Simulation summary

compound  symmetry  theory  volume [Å³ per atom]  measured
Y4B3C4  P-1  r²SCAN  13.9  -
C6H12Cl2MnN4O2  P21/c  r2SCAN+rVV10  10.5  volume = 10.96 Å³/atom (100 K, diffraction)
Zn5Ga2Al4  C2/m  r²SCAN  16.9  -
Rb(H2)(SeH)  Pmc21  r2SCAN+rVV10  21.7  -
Ba2Ag2Zn3  C2/m  r²SCAN  27.3  -
LaCo2Zn  R3m  r²SCAN  18.9  -
La3Ru2  R-3c  r²SCAN  28.6  -
PrCm5N6  C2/m  r²SCAN  16.2  -